Calculated properties

Q: What does HSE06@PBE give for YGa2Al3N6 (space group P3m1) (+3% biaxial strain in the (11-20) plane)?
A: The theoretical smallest direct gap is 2.817 eV.

Q: What does DFT (LDA) give for orthorhombic CuO₂ (space group No. 63) (at 20 GPa)?
A: The volume is 7.9 Å³ per atom.
Experimentally, CuO2 (Fmmm) at ambient pressure has a volume of 18.93 Å³/atom (diffraction).

Q: What does DFT-PBEsol give for monoclinic As₂FeAlO₆ (space group No. 12) (remark: doubtful)?
A: The largest spin moment on one atom is 2.149 μB.

Task: estimate the PET-OMat-S (machine-learned potential) result for SrSnO3 (space group Pm-3m) (at 10 GPa).
Answer: volume 13.1 Å³ per atom
Experimentally, SrSnO3 (Pnma) at ambient pressure has a volume of 13.07 Å³/atom (diffraction).

Q: What does DFT-PBE give for cubic perovskite CaTiO₃?
A: The bulk modulus is 176 GPa.
Experiment gives CaTiO3 (perovskite, Pnma) a bulk modulus of 177 GPa (isotropic aggregate).

Q: What does DFT-PBE give for rhombohedral Ga₃Al₂N₂As₃ (space group No. 160) (-1.5% uniaxial strain along [0001])?
A: The volume is 18.2 Å³ per atom.

Q: What does SevenNet-l3i5 (machine-learned potential) give for RuRh3Co2 (space group C2/m) (+2.4% biaxial strain in the (001) plane)?
A: The energy relative to the unstrained cell is 18.37 meV/atom and the mean in-plane stress, positive in tension is 8.612 GPa.

Task: estimate the DFT-PBE result for beta-cristobalite SiO2 (space group I-42d) (+0.5% biaxial strain in the (001) plane).
Answer: volume 15.8 Å³ per atom
Measurements on unstrained SiO2 (P3221) find a volume of 12.56 Å³/atom (diffraction).

Q: What does PW91 give for orthorhombic Fe₄ZnB₄Si (space group No. 65) (spins ferromagnetic)?
A: The net magnetic moment is 0.48 μB per atom.

Q: What does DFT-PBE give for monoclinic Sn₂Ge₂SeTe₃ (space group No. 8) (-2% uniaxial strain along [001])?
A: The energy relative to the unstrained cell is 1.223 meV/atom and the uniaxial stress, positive in tension is -0.636 GPa.

Q: What does TPSS give for theta-Al₂O₃ (space group No. 12) (+1% biaxial strain in the (001) plane)?
A: The theoretical band gap is 4.42 eV.
Experimentally, unstrained Al2O3 (θ, C2/m) has a band gap of 7.4 eV.

Task: estimate the DFT-PBEsol result for RuNiGeSi (space group P21) (+1% uniaxial strain along [010]).
Answer: volume 12.6 Å³ per atom

Q: What does PET-OMat-S (machine-learned potential) give for tetragonal NiFe (space group No. 99) (-1.5% biaxial strain in the (001) plane, other dimensions held)?
A: The energy relative to the unstrained cell is 5.431 meV/atom and the mean in-plane stress, positive in tension is -4.496 GPa.

Q: What does DFT-PBE give for orthorhombic TiO₂ (space group No. 62)?
A: The lowest optical phonon at the zone centre (negative if imaginary) is 30.11 cm⁻¹, the mean electronic relative permittivity is 4.351 and the long-wavelength refractive index (mean over directions) is 2.086.
Measurements on TiO2 (P42/mnm) find an electronic permittivity of 6.34 (average over crystal directions). Measurements on TiO2 (phase not stated) find a refractive index of 2.586.

Task: estimate the DFT-PBE result for Sn2GeSi2 (space group R3m).
Answer: formation energy 0.20 eV per atom

Q: What does DFT-PBEsol give for monoclinic Ga₅AlN₆ (space group No. 8) (-1.6% biaxial strain in the (001) plane)?
A: The volume is 11.0 Å³ per atom.

Q: What does SevenNet-0 (machine-learned potential) give for cubic Ca₃NAs (space group No. 221)?
A: The lowest optical phonon at the zone centre (negative if imaginary) is 78.92 cm⁻¹.

Task: estimate the MACE-MPA-0 (machine-learned potential) result for TiMoCo2Al4 (space group Pmm2).
Answer: formation energy -0.25 eV per atom

Q: What does WC give for orthorhombic Cd₄HgS₅ (space group No. 44)?
A: The hole mass (harmonic mean over directions) is 0.208 m_e.

Task: estimate the MACE-MPA-0 (machine-learned potential) result for orthorhombic CoNi₂Cu₄ (space group No. 44) (+1.5% uniaxial strain along [010]).
Answer: volume 11.5 Å³ per atom

Task: estimate the PET-OMat-S (machine-learned potential) result for cubic ZrC (space group No. 225) (on the lattice of TaC) (remark: without LO-TO splitting).
Answer: highest zone-center phonon frequency 525 cm⁻¹

Q: What does MACE-MPA-0 (machine-learned potential) give for hexagonal Ti₄InAlC₂ (space group No. 187)?
A: The volume is 14.5 Å³ per atom.

Task: estimate the PBE+D3(BJ) result for VSnS4 (space group P2/m).
Answer: net magnetic moment 0.12 μB per atom

Task: estimate the DFT-PBEsol result for cubic Ba₂OsGaO₆ (space group No. 225) (remark: not the ground state).
Answer: volume 12.6 Å³ per atom